Computed values

- pyrite-type ZnS$_{2}$: vdW-DF-cx cell volume per atom 17.2 Å³ per atom
- Ag5SbS4 in Cmc21: RPBE (remark: it relaxed far from the starting structure) cell volume per atom 25.5 Å³ per atom; vs measured: volume 20.87 Å³/atom (diffraction)
- monoclinic Sn$_{5}$Cu$_{6}$ in C2/c, monoclinic: PBE cell volume per atom 18.4 Å³ per atom; vs measured: volume 17.78 Å³/atom (diffraction)
- tetragonal PbLi$_{2}$GeS$_{4}$ in I$\bar{4}$2m, tetragonal: HSEsol cell volume per atom 20.1 Å³ per atom
- cubic CrN: LAK cell volume per atom 9.2 Å³ per atom; vs measured: volume 8.92 Å³/atom (diffraction)
- tetragonal ZnNa$_{2}$Ge$_{2}$Se$_{6}$ in I4/mcm, tetragonal: rev-vdW-DF2 cell volume per atom 26.0 Å³ per atom; vs measured: volume 25.62 Å³/atom (293 K, diffraction)
- α-KNO$_{3}$: r2SCAN0 cell volume per atom 15.5 Å³ per atom; vs measured: volume 15.96 Å³/atom (298 K, diffraction)
- orthorhombic ZnBaOS in Cmcm, orthorhombic: r2SCAN+rVV10 cell volume per atom 19.2 Å³ per atom; vs measured: volume 19.47 Å³/atom (240 K, diffraction)
- C14 Al$_{2}$Hf: PBEsol cell volume per atom 16.9 Å³ per atom
- hexagonal Pd$_{2}$Ge: MS2 cell volume per atom 14.7 Å³ per atom
- antiferroelectric KCN: PBE cell volume per atom 23.6 Å³ per atom
- zincblende InP: vdW-DF2 cell volume per atom 28.5 Å³ per atom; vs measured: volume 25.41 Å³/atom (diffraction)
- ThSi in Pnma: HSE06 cell volume per atom 24.1 Å³ per atom; vs measured: volume 24.08 Å³/atom (diffraction)
- cubic Pt$_{3}$Ho in Pm$\bar{3}$m, cubic: AM05 cell volume per atom 16.5 Å³ per atom; vs measured: volume 16.78 Å³/atom (diffraction)
- EuCdGeS4 in Ama2: r2SCAN cell volume per atom 24.1 Å³ per atom
- rhombohedral Th$_{3}$N$_{4}$ in R$\bar{3}$m, rhombohedral: vdW-DF3-opt2 cell volume per atom 16.8 Å³ per atom; vs measured: volume 16.96 Å³/atom (diffraction)
- TaPt3 in P21/m: vdW-DF2 cell volume per atom 17.3 Å³ per atom; vs measured: volume 15.35 Å³/atom (diffraction)
- hexagonal In$_{3}$Lu$_{5}$ in P6$_{3}$/mcm, hexagonal: PBE0 cell volume per atom 27.4 Å³ per atom
- monoclinic FePS$_{3}$ in C2/m, monoclinic: HSE06 cell volume per atom 22.4 Å³ per atom; vs measured: volume 19.57 Å³/atom (diffraction)
- berthierite (FeSb$_{2}$S$_{4}$): HSE06 cell volume per atom 23.0 Å³ per atom; vs measured: volume 21.77 Å³/atom (diffraction)
- rocksalt SmS, explicit 4f valence electrons: PBE0 cell volume per atom 26.8 Å³ per atom; vs measured: volume 23.15 Å³/atom (diffraction)
- cubic Pb in Fm$\bar{3}$m, cubic: BLYP cell volume per atom 34.9 Å³ per atom; vs measured: volume 30.33 Å³/atom (diffraction)
- U3Si in I4/mcm: PET-OMat (a learned potential that was trained on PBE), at its own relaxed structure and not DFT's cell volume per atom 19.1 Å³ per atom; vs measured: volume 19.77 Å³/atom (diffraction)
- A15 IrTi$_{3}$ in Pm$\bar{3}$n, cubic: HSE06+D3 cell volume per atom 14.8 Å³ per atom; vs measured: volume 15.71 Å³/atom (diffraction)
- tetragonal Cu$_{2}$CeSi$_{2}$ in I4/mmm, tetragonal: BLYP cell volume per atom 17.5 Å³ per atom; vs measured: volume 16.59 Å³/atom (198 K, diffraction)
- monoclinic AuRbI$_{3}$ in C2/m, monoclinic: PBE cell volume per atom 44.5 Å³ per atom; vs measured: volume 40.85 Å³/atom (295 K, diffraction)
- rhombohedral Ca$_{2}$N in R$\bar{3}$m, rhombohedral: optB88-vdW cell volume per atom 23.3 Å³ per atom; vs measured: volume 24.02 Å³/atom (298 K, diffraction)
- CdCl2-type FeCl$_{2}$: r2SCAN+D3 (remark: D3 may have made this false) cell volume per atom 21.2 Å³ per atom; vs measured: volume 21.91 Å³/atom (diffraction)
- zincblende BN: B3LYP cell volume per atom 5.9 Å³ per atom; vs measured: volume 5.91 Å³/atom (diffraction)
- rocksalt NaI: r2SCAN cell volume per atom 33.7 Å³ per atom; vs measured: volume 33.90 Å³/atom (diffraction)
- tetragonal TmPO$_{4}$ in I4$_{1}$/amd, tetragonal: SCAN cell volume per atom 11.3 Å³ per atom; vs measured: volume 11.62 Å³/atom (diffraction)
- tetragonal TbPO$_{4}$ in I4$_{1}$/amd, tetragonal: r2SCAN cell volume per atom 12.1 Å³ per atom; vs measured: volume 12.13 Å³/atom (diffraction)